Calculated properties

We ran optB88-vdW on spinel NiCr2O4 in Fd-3m, No. 227 and found that its density of states within about 0.4 eV of the Fermi level is 0.502 states/eV per atom, its spin polarisation near the Fermi level is 98.92 % and its largest spin moment on one atom is 2.623 μB. In the lab, NiCr2O4 (Fddd) shows an ordered moment of 1.83 μB (for Ni, 2 K, neutron powder diffraction).
We ran AM05 on PtNi3 in C2/m (no spin) (remark: doubtful) and found that its density of states within about 0.4 eV of the Fermi level is 1.953 states/eV per atom.
When Hf2Ti2AlN3 in P63/mmc is calculated with revTPSS, the density of states within about 0.4 eV of the Fermi level is 0.273 states/eV per atom.
When RuTa3O8 (ruthenium tantalum oxide) in Cmmm, No. 65 is calculated with PBE, the density of states within about 0.4 eV of the Fermi level is 0.190 states/eV per atom.
We ran LDA on WS2 (tungsten sulfide) in Pa-3, No. 205 and found that its density of states within about 0.4 eV of the Fermi level is 0.977 states/eV per atom, its energy relative to the R3m structure is 650.5 meV/atom, its shear modulus (Hill average) is 60.82 GPa, its Young's modulus (Hill average) is 163.8 GPa, its Poisson's ratio (Hill average) is 0.347 and its longitudinal speed of sound in a polycrystal is 5.549 km/s. When WS2 (P63/mmc) is measured, the Young's modulus is 302.4 GPa (monolayer).
When Sr3Tc2O8 (strontium technetium oxide) in R-3m, No. 166 is calculated with PBEsol, the density of states within about 0.4 eV of the Fermi level is 0.743 states/eV per atom.
We ran LDA on NbW3Se8 (niobium tungsten selenide) in Imm2, No. 44 (remark: doubtful) and found that its density of states within about 0.4 eV of the Fermi level is 0.262 states/eV per atom.
We ran PBEsol on ZrTa5C6 (zirconium tantalum carbide) in P-3m1, No. 164 (+2% axial strain along [11-20] at fixed cross-section) and found that its density of states within about 0.4 eV of the Fermi level is 0.302 states/eV per atom, its energy relative to the unstrained cell is 8.087 meV/atom and its uniaxial stress, positive in tension is 11.31 GPa.
We ran PBE on boron carbide (B13C2) (-1.5% isotropic strain within the (10-10) plane) and found that its density of states within about 0.4 eV of the Fermi level is 0.201 states/eV per atom, its energy relative to the unstrained cell is 5.995 meV/atom and its mean in-plane stress, positive in tension is -8.090 GPa.
We ran PBE on Ag5CuSn2 in P21/m (-1.2% uniaxial strain along [001]) and found that its density of states within about 0.4 eV of the Fermi level is 0.252 states/eV per atom.
We ran LDA on Hf3Ta2S6Se4 in P3m1, No. 156 (+2.4% isotropic strain within the (0001) plane) and found that its density of states within about 0.4 eV of the Fermi level is 0.322 states/eV per atom.
We ran LAK on TaWMo4P6 (tantalum tungsten molybdenum phosphide) in Pmm2, No. 25 and found that its density of states within about 0.4 eV of the Fermi level is 0.372 states/eV per atom.
We ran revTPSS on CSi5 in P-6m2 (+1% biaxial strain in the (0001) plane, other dimensions held) and found that its density of states within about 0.4 eV of the Fermi level is 0.124 states/eV per atom.
We ran WC on MoC (molybdenum carbide) in P63/mmc, No. 194 and found that its density of states within about 0.4 eV of the Fermi level is 0.373 states/eV per atom.
When MoSi3O8 in P-4m2, No. 115 (under 12 GPa pressure) is calculated with PBE, the density of states within about 0.4 eV of the Fermi level is 0.188 states/eV per atom, the spin polarisation near the Fermi level is -10.66 % and the largest spin moment on one atom is 0.270 μB.
When Au3PdCu4Sn4 intermetallic in Amm2, No. 38 (-2.25% [100] uniaxial strain) is calculated with PBEsol, the density of states within about 0.4 eV of the Fermi level is 0.296 states/eV per atom and the uniaxial stress, positive in tension is -3.275 GPa.